DFT results

[rev-vdW-DF2] Pt (Fm-3m): density of states N(E) averaged over approximately EF ± 0.2 eV = 1.852 states/eV per atom, average Fermi velocity = 4.159 10⁵ m/s, GH = 66.24 GPa, Hill-averaged Young's modulus = 183.3 GPa, second-order elastic constant C11 = 326.5 GPa, second-order elastic constant C12 = 229.6 GPa; vs measured: shear modulus 61 GPa (fcc), Young's modulus 170 GPa (fcc, 293 K), C11 347 GPa (fcc), C12 250.7 GPa (cubic, single crystal)
[DFT (PBEsol)] Au2Cu2SbSn (I4mm, No. 107): volume = 18.0 Å³ per atom
[PBEsol+U] ordered ZnSnP1.5As0.5 (C2, No. 5), biaxially strained by +2% in the (010) plane, cell otherwise fixed: hole effective mass mh* harmonically averaged over directions = 0.120 m_0
[vdW-DF] O5Ta2 (Pmmn, No. 59), biaxially strained by +2.25% in the (001) plane, cell otherwise fixed: calculated band gap = 2.10 eV; vs measured: unstrained O5Ta2 (phase not stated): band gap 3.9 eV
[hybrid DFT (HSE06)] Fe2SbTe (P-6m2, No. 187), +1.6% strain along [0001], no Poisson relaxation: highest spin magnetic moment among all atomic sites = 2.544 μB
[DFT (PBE)] ordered Mg0.5Zn0.5S0.5Se0.5 (P3m1, No. 156), biaxially strained by +3% in the (0001) plane, cell otherwise fixed: frequency of the lowest Γ-point optical mode (negative values denote imaginary frequencies) = 60.00 cm^-1
[PET-OMat-S (machine-learned potential)] ordered Cd0.5Zn0.5Se (P63mc, No. 186), -1.5% (0001) biaxial strain (remark: without LO-TO splitting): highest Γ-point phonon frequency = 225 cm^-1
[LAK] HfO2 (Pa-3, No. 205), pressurized to 3 GPa: volume = 11.4 Å³ per atom; vs measured: HfO2 (P21/c) at ambient pressure: volume 11.53 Å³/atom (diffraction)
[GFN1-xTB (tight binding)] Co3IrSi4 (R3, No. 146), biaxially strained by -3% in the (0001) plane, cell otherwise fixed (remark: without LO-TO splitting): highest Γ-point phonon frequency = 454 cm^-1
[DFT (r2SCAN)] ClScTe, two-dimensional structure, in-plane uniaxial ε = +2.4%, ⊥ shortest lattice translation: frequency of the lowest Γ-point optical mode (negative values denote imaginary frequencies) = 31.41 cm^-1
[PET-MAD-S 1.6 (machine-learned potential)] Si2TaTi (R-3m, No. 166): frequency of the lowest Γ-point optical mode (negative values denote imaginary frequencies) = 170.7 cm^-1
[PET-OMAD-S (machine-learned potential)] TiW (Cmmm), +1% biaxial strain in the (010) plane: frequency of the lowest Γ-point optical mode (negative values denote imaginary frequencies) = 126.1 cm^-1